Q: What does DFT-r2SCAN give for KCdF3 (Pm-3m) (on the lattice of KZnF3)?
A: The bulk modulus is 192 GPa.

Q: What does DFT (LDA) give for Ga2AlSbAs2 (Cm) (biaxially strained by -2% in the (001) plane)?
A: The calculated minimum direct energy gap is 0.668 eV.

Q: What does WC give for HfSiO4 (P2) (remark: doubtful: it includes the strain energy of another functional's geometry)?
A: The heat of formation is -3.03 eV atom⁻¹.
In experiments on HfSiO4 (I41/amd), the formation enthalpy is -2050 kJ/mol (powder, 298 K, drop solution calorimetry).

Q: What does DFT-PBE give for FeSnF4 (Cmmm) (lattice fixed to that of FeCoF4)?
A: The magnetic moment is 0.67 μB per atom.

Q: What does revPBE give for Zr2HfN3 (P-3m1) (lattice fixed to that of Zr2TiN3)?
A: The density of electronic states g(E) within roughly 0.2 eV on either side of the Fermi level is 0.282 states/eV per atom.

Task: estimate the DFT-PBE result for HfSn3S8 (R-3m).
Answer: cell volume per atom 24.4 A^3/atom

Task: estimate the DFT-PBEsol result for CoNiAl2 (Pm) (biaxially strained by -1.6% in the (001) plane).
Answer: density of electronic states g(E) within roughly 0.2 eV on either side of the Fermi level 0.646 states/eV per atom, degree of spin polarisation around E_F -11.37 %, largest on-site spin moment 0.474 Bohr magnetons, elastic strain energy 6.942 meV per atom and mean biaxial stress (tension positive) -5.825 GPa

Task: estimate the DFT-PBEsol result for sinoite (disilicon dinitride oxide) ((001) biaxial strain, ε_∥ = +2.4%, ε_⊥ = 0).
Answer: mean biaxial stress (tension positive) 8.973 GPa

Task: estimate the DFT-r2SCAN result for MoVS4 (P-6m2) (biaxially strained by +0.5% in the (0001) plane).
Answer: magnetic moment 0.16 μB per atom

Q: What does DFT-PBE give for a 2D slab of ZrSnSe4?
A: The density of electronic states g(E) within roughly 0.2 eV on either side of the Fermi level is 0.195 states/eV per atom.

Q: What does EAM (force field) give for ZrTi (Pm-3m) (at 5 GPa) (remark: without LO-TO splitting)?
A: The maximum zone-center phonon frequency (no LO-TO splitting) is 246 cm⁻¹.

Task: estimate the PET-MAD-S 1.6 (machine-learned potential) result for ordered Hf0.25Ti0.75O2 (P2/m) (biaxially strained by -2.4% in the (001) plane).
Answer: elastic strain energy 12.46 meV per atom and mean biaxial stress (tension positive) -7.555 GPa

Q: What does LAK give for a 2D slab of sodium tetrachlorobismuthate (NaBiCl4)?
A: The IP is 7.91 eV.

Task: estimate the DFT (LDA) result for CaZnGeSb2 (P-6m2).
Answer: cell volume per atom 27.1 A^3/atom

Q: What does DFT-PBE give for InAl3P2As2 (Pmm2)?
A: The electron effective mass m* is 0.31 m_e.

Q: What does DFT-PBEsol give for Mg2ZnO3 (P-3m1) (+1% biaxial strain in the (11-20) plane, other dimensions held)?
A: The m_h* (harmonic average over directions) is 1.060 m_e, the elastic strain energy is 2.134 meV per atom and the mean biaxial stress (tension positive) is 3.942 GPa.

Task: estimate the DFT-PBE result for H2HfTeO6 (R-3).
Answer: cell volume per atom 9.3 A^3/atom

Task: estimate the PET-OMAD-S (machine-learned potential) result for a 2D slab of AlBSb2.
Answer: heat of formation 0.79 eV atom⁻¹

Q: What does DFT-HSE06 give for rock-salt lithium fluoride?
A: The calculated minimum direct energy gap is 12.18 eV.
Measurements on it find a band gap of 14.2 eV (single crystal, direct).

Task: estimate the PET-OMat-S (machine-learned potential) result for TiBi2AlO6 (R3) ([11-20], [0001] shear strain component = +0.75%).
Answer: elastic strain energy 0.101 meV per atom and stress in shear 0.346 GPa

Q: What does r2SCAN+D3(BJ) give for CdSnO2 (P4mm) (under an applied pressure of 1 GPa)?
A: The cell volume per atom is 16.2 A^3/atom.

Q: What does GW (G₀W₀@PBEsol) give for ordered Ga0.25Al0.75N (P3m1) (biaxially strained by -0.5% in the (0001) plane)?
A: The calculated band gap is 4.86 eV.
Experiment gives Ga0.25Al0.75N (alloy, wurtzite, P63mc) a band gap of 5.25 eV (film, 300 K, deep-UV photoluminescence).

Q: What does DFT-PBE give for CuMnO2 (C2/m) ([001], [010] shear strain component = +1.8%) (remark: not the ground state)?
A: The magnetic moment is 1.00 μB per atom.

Task: estimate the WC result for Cd2Sc2InGaO8 (C2/m) (-1% biaxial strain in the (010) plane).
Answer: electron effective mass m* 0.25 m_e

Task: estimate the DFT-PBE result for ZrSi2-type hafnium disilicide.
Answer: calculated band gap 0.00 eV
Measurements on it find a band gap of 0 eV (metallic, no gap).

Q: What does LAK give for InAuO (Cmme)?
A: The cell volume per atom is 22.3 A^3/atom.

Task: estimate the SCAN result for MnPt3 (P4/mmm) (remark: not the ground state).
Answer: density of electronic states g(E) within roughly 0.4 eV on either side of the Fermi level 0.744 states/eV per atom and largest on-site spin moment 4.035 Bohr magnetons
Measurements on MnPt3 (Cu3Au type, Pm-3m) find an ordered moment of 3.6 μB (for Mn, 77 K, neutron diffraction and magnetization).

Task: estimate the DFT-PBE result for Hf2ZrCN2 (I4/mmm) (biaxially strained by -2.4% in the (001) plane).
Answer: density of electronic states g(E) within roughly 0.2 eV on either side of the Fermi level 0.227 states/eV per atom, elastic strain energy 29.47 meV per atom and mean biaxial stress (tension positive) -16.89 GPa

Task: estimate the DFT-PBEsol result for ilmenite-type ZnSnO3 (R-3).
Answer: calculated band gap 1.39 eV
In experiments on ZnSnO3 (R-3), the band gap is 3.7 eV (powder, optical absorption).

Q: What does DFT-PBE give for ordered Cd0.5Zn0.5S (P3m1) (uniaxial ε_[1-100] = +1.5%, ε_⊥ = 0) (remark: doubtful)?
A: The average high-frequency dielectric constant is 6.051 and the orientationally averaged refractive index in the long-wavelength limit is 2.460.

Task: estimate the DFT (LDA) result for simple cubic elemental antimony (under an applied pressure of 4 GPa).
Answer: cell volume per atom 26.8 A^3/atom
Experimentally, Sb (Pm-3m) at ambient pressure has a volume of 31.55 Å³/atom (diffraction).

Q: What does HSE06@PBE give for a 2D slab of zinc aluminum selenide (ZnAl2Se4) (lattice fixed to that of ZnAl2S4)?
A: The calculated minimum direct energy gap is 1.990 eV.